CO₂ phase I, 4 GPa by r²SCAN+D3(BJ) => calculated direct band gap 7.878 eV
cubic antiperovskite OSiSr₃ by HSEsol => calculated direct band gap 0.209 eV; vs expt.: OSiSr3 (Pnma): band gap = 0.84 eV (powder, diffuse reflectance)